Computed values

| Compound | Space group | System | Method | Result | measured |
|---|---|---|---|---|---|
| pyrite-type GeN2 | Pa-3 | - | HSE06 | length of lattice vector a 4.657 Å; volumetric mass density 6.618 g/cc; average nearest-neighbor distance ⟨d_NN⟩ 1.626 Å; shortest interatomic distance 1.438 Å | a = 4.67 Å |
| Ta3Sn | Pm-3n | La substituting for Ta, 1 in 24 | r²SCAN | length of lattice vector a 5.336 Å; average nearest-neighbor distance at the 14-coordinate dopant site 3.199 Å; volume change per atom 2.441 % | - |
| rhombohedral LaPtPdIn | R3m | Cd atom occupying an In lattice site, 1 in every 8 substituted | r²SCAN | length of lattice vector a 4.645 Å; c lattice constant 14.32 Å; average nearest-neighbor distance at the 6-coordinate dopant site 2.776 Å; volume change per atom -0.209 % | - |
| In3Ga2Sb5 | Cm | Al substituting for Ga, 1 in 6 | r²SCAN | length of lattice vector a 7.812 Å; b lattice parameter 22.63 Å; c lattice constant 4.510 Å; average nearest-neighbor distance at the 4-coordinate dopant site 2.696 Å; volume change per atom 0.086 % | - |
| Ru2CoCu2Al5 | P4mm | - | r²SCAN | length of lattice vector a 2.967 Å; c lattice constant 14.54 Å | - |
| monoclinic MgB7 | C2/m | Sn atom occupying a Mg lattice site (12-fold site), 1 in every 8 substituted | r²SCAN | length of lattice vector a 10.09 Å; b lattice parameter 10.56 Å; c lattice constant 5.982 Å; average nearest-neighbor distance at the 12-coordinate dopant site 2.397 Å; volume change per atom 1.815 % | - |
| hexagonal Ni2Mo3O8 | P63mc | - | r²SCAN | length of lattice vector a 5.725 Å; c lattice constant 9.915 Å | a = 5.747, c = 9.863 Å (15 K, neutron powder diffraction) |
| hexagonal LaZnSi | P-6m2 | - | r²SCAN | length of lattice vector a 4.209 Å; c lattice constant 4.424 Å | - |
| Ir2Pd3 | R-3m | Ni substituting for Pd (next to 3 Ir and 9 Pd), 1 in 21 | r²SCAN | length of lattice vector a 2.738 Å; c lattice constant 33.44 Å; average nearest-neighbor distance at the 12-coordinate dopant site 2.714 Å; volume change per atom -0.711 % | - |
| orthorhombic WB | - | Ga atom occupying a B lattice site, 1 in every 14 substituted | r²SCAN | length of lattice vector a 3.194 Å; b lattice parameter 8.514 Å; c lattice constant 3.147 Å; average nearest-neighbor distance at the 2-coordinate dopant site 2.110 Å; volume change per atom 3.434 % | - |
| orthorhombic CuRhSiS4 | Imma | Ir atom occupying a Rh lattice site, 1 in every 4 substituted | r²SCAN | length of lattice vector a 6.841 Å; b lattice parameter 7.007 Å; c lattice constant 9.652 Å; average nearest-neighbor distance at the 6-coordinate dopant site 2.357 Å; volume change per atom 0.203 % | - |
| Ba2Ag3GaSn4 | P-4m2 | In substituting for Ag (4-fold site), 1 in 12 | r²SCAN | length of lattice vector a 4.781 Å; c lattice constant 11.81 Å; average nearest-neighbor distance at the 4-coordinate dopant site 2.909 Å; volume change per atom 0.858 % | - |